Calculated properties

[SevenNet-0 (machine-learned potential)] TiSiO4 (I41/a): mean atomic volume = 9.1 A^3/atom
[r2SCAN meta-GGA] SrLiP (P-6m2), -1.2% biaxial strain in the (11-20) plane: lowest optical-branch frequency at the BZ center (negative for an imaginary mode) = 140.4 cm⁻¹
[HSE06 hybrid DFT] AlHg2CuTeS3 (P1): ΔE_f = -0.53 eV/atom
[DFT (PBEsol)] MgBaH2O2At2 (Cm): ΔE_f = -1.66 eV/atom
[HSE06 hybrid DFT] HgLiCsF6 (P3m1): ΔE_f = -1.66 eV/atom
[CHGNet 0.3.0 (machine-learned potential)] Pb2SnSTe2 (P3m1), at 1.5 GPa: mean atomic volume = 30.5 A^3/atom
[DD-RSH-CAM] BaS3 (Aea2): calculated band gap E_g = 2.92 eV; vs experiment: BaS3 (P-421m): band gap 2.51 eV (nanostructure, diffuse reflectance)
[HSE12s] SnZn2PdBa (Imm2), at 2 GPa: calculated band gap E_g = 0.00 eV
[DFT-LDA] ZnPbS2 (Pmn21) (remark: doubtful: it relaxed to a cell whose proportions differ from the given one's by over 8%): electron effective mass = 0.32 m₀
[DFT (PBEsol)] BeZnSnPbP4 (I-4), on the lattice of BeZnSnPbAs4 (remark: doubtful: the gap is so narrow that the bands may be crossed or inverted): calculated band gap E_g = 0.11 eV
[DFT (PBEsol)] cubic inverse perovskite Ca3GeO: mean atomic volume = 20.4 A^3/atom; vs experiment: volume 21.14 Å³/atom (diffraction)
[PET-MAD-S 1.6 (machine-learned potential)] Cs5ClI4 (Immm) (remark: without LO-TO splitting): highest phonon wavenumber at q = 0 (without LO–TO splitting) = 105 cm⁻¹